DFT-LDA run on orthorhombic PdAuCuZn (Pmmm, no. 47) finished: volume = 14 Å³/atom
HSE06 hybrid DFT run on tetragonal ZnTl2SnSb4 (I-42m, no. 121) finished: energy of formation = 0.0 eV/atom
WC run on Fe3Ge (Fm-3m) finished: net moment = 1.4 μB/atom; vs measured: saturation moment per atom = 1.323 μB (saturation magnetisation)
LAK run on orthorhombic ScAgGaSn (Pmmm, no. 47) finished: volume = 21 Å³/atom
PET-MAD-S 1.6 (machine-learned potential) run on Nb3RuN4 (P-3m1) finished: lowest optical phonon at the zone centre (negative if imaginary) = 127.7 cm⁻¹
HSE06 hybrid DFT run on MgCdGe2P3As (P1), +3% uniaxial strain along [010] finished: calculated smallest direct gap = 1.800 eV
SevenNet-0 (machine-learned potential) run on Zr2V2W3 (R-3m) finished: volume = 17 Å³/atom
DFT-LDA run on rhombohedral ScMg3AlO6 (R3m, no. 160) finished: volume = 11 Å³/atom
HSE06 hybrid DFT run on cubic HfFe5 (F-43m, no. 216), at 5 GPa (remark: without LO-TO splitting) finished: top optical phonon = 409 cm-1
HSE06 hybrid DFT run on tetragonal LiInS2 (P-4m2, no. 115) finished: calculated band gap = 3.0 eV; vs measured: LiInS2 (orthorhombic, Pna21): band gap = 3.57 eV (direct)
HSE06 hybrid DFT run on tetragonal Nb3Fe2Pd (P4/mmm, no. 123) finished: calculated band gap = 0.0 eV
PET-OMat-S (machine-learned potential) run on trigonal Al8N5P3 (P3m1, no. 156) finished: elastic constant C44 = 40.15 GPa, Poisson's ratio (Hill average) = 0.308, Vickers hardness (empirical estimate) = 8.147 GPa, longitudinal speed of sound in a polycrystal = 8.273 km/s, transverse speed of sound in a polycrystal = 4.354 km/s, elastic Debye temperature = 604.1 K
r2SCAN meta-GGA run on trigonal InBNP (P3m1, no. 156), at 7.5 GPa (remark: without LO-TO splitting) finished: top optical phonon = 958 cm-1
r2SCAN meta-GGA run on Sr3Ag2Mg2P4 (P-3m1), -2% biaxial strain in the (10-10) plane finished: calculated band gap = 0.4 eV
r2SCAN meta-GGA run on tetragonal FeBe3 (P4/mmm, no. 123), -0.8% uniaxial strain along [110] (remark: not the ground state) finished: density of states within about 0.4 eV of the Fermi level = 0.348 states/eV per atom, highest zone-centre vibration of the computed cell = 618.8 cm⁻¹, largest spin moment on one atom = 1.687 μB, energy relative to the unstrained cell = 0.440 meV/atom, uniaxial stress, positive in tension = -1.959 GPa
r2SCAN meta-GGA run on tetragonal SrAu2ZnGa (I-4m2, no. 119) finished: resistivity times mean free path, ρλ (along c) = 29.55 10⁻¹⁶ Ω m²